Within PBE, monoclinic MgMnSi2N4 [Pc] is found to have a computed bandgap of 1.77 eV. La2MgO4 [Cmce] was studied in the RPA on the volume (on PBEsol's orbitals), where its RPA atomic volume equals 13.68 Å³/atom. Within PBE, orthorhombic HoWN3 [Pnma] (remark: 4f levels left out) is found to have a computed bandgap of 0.00 eV. HgPt2Se3 [P-3m1] was studied in HSE06+D3, where its ΔH_f equals -0.44 eV/atom. Within PBE, MnCoGe [P4/nmm] is found to have a largest atomic magnetic moment of 3.26 Bohr magnetons, a saturation magnetization of 0.00 T, an unsigned degree of spin polarisation at E_F of 0.0 % and a magnetic energy difference ΔE = E_other − E_FM (lowest-energy other order) of -21 meV per magnetic atom. Measurements on MnCoGe (Pnma) find a saturation moment per atom of 1.387 μB (polycrystal, 5 K, SQUID magnetometry). Measurements on MnCoGe (hexagonal Ni2In-type, P63/mmc) find an ordered moment of 2.4 μB (for Mn, NMR). monoclinic Cs4Ni2Ti2O9 [C2] was studied in r2SCAN+U, where its mean atomic volume equals 17.3 Å³/atom. Within r2SCAN, TlPaF6 [R-3m] is found to have a mean atomic volume of 18.7 Å³/atom. Within r2SCAN, hexagonal lithium zinc antimonide [P63mc] is found to have a compression modulus of 51 GPa. Within r2SCAN+U+rVV10, monoclinic Fe3(HPO4)(H2PO4)(OH)6 [Cm] is found to have a mass density of 2.99 g/cm³. (HClO)(BrClO) [P21] was studied in r2SCAN+D4, where its mass density equals 2.31 g/cm³ and its formation energy with respect to competing phases equals 245 meV/atom. monoclinic Cr2Nb4O13 [C2/m] was studied in r2SCAN+U, where its mean atomic volume equals 15.2 Å³/atom. monoclinic Cs2AcBr5 [P21/m] was studied in r2SCAN+rVV10, where its ΔH_f equals -2.20 eV/atom. Within r2SCAN+rVV10, orthorhombic K2Ni3Se4 [Fddd] is found to have a magnetization M of 0.00 μB per atom. orthorhombic barium metaniobate [Amm2] was studied in r2SCAN, where its mean atomic volume equals 14.4 Å³/atom. When BaNb2O6 (P21/c) is measured, the volume is 13.86 Å³/atom (diffraction). Within HSE06, monoclinic SrBiO2Br [P21/m] is found to have a computed bandgap of 4.52 eV. Within HSEsol, CaCu4P2 [P42/mnm] is found to have a computed bandgap of 0.00 eV. tetragonal PbAlF5 [P4/nmm] was studied in r2SCAN+rVV10, where its magnetization M equals 0.00 μB per atom. Within r2SCAN+U, Ca2MnSF4 [P63/mmc] is found to have a computed direct gap E_g^dir of 4.03 eV. Within r2SCAN+U+rVV10, Mn(OH)Cl [Pmn21] is found to have a computed direct gap E_g^dir of 3.56 eV. Within r2SCAN+rVV10, MnUO4 [Imma] is found to have a mass density of 7.89 g/cm³, a formation energy with respect to competing phases of 18 meV/atom and a cohesive energy of 6.40 eV/atom. As measured, it has a density of 7.57 g/cm³ (X-ray density). Within r2SCAN, orthorhombic Li2Sr3FeN3 [Pmmm] is found to have a largest atomic magnetic moment of 2.39 Bohr magnetons, a saturation magnetization of 0.00 T and a magnetic energy difference ΔE = E_other − E_FM (lowest-energy other order) of -161 meV per magnetic atom. Within HSE06, triclinic InReO4F2 [P1] is found to have a computed bandgap of 4.29 eV. Within r2SCAN+rVV10, orthorhombic CsNb4Cl11 [Pmma] is found to have a ΔH_f of -1.75 eV/atom. Within r2SCAN, monoclinic CuOsO3 [C2/m] is found to have a ΔH_f of -0.80 eV/atom.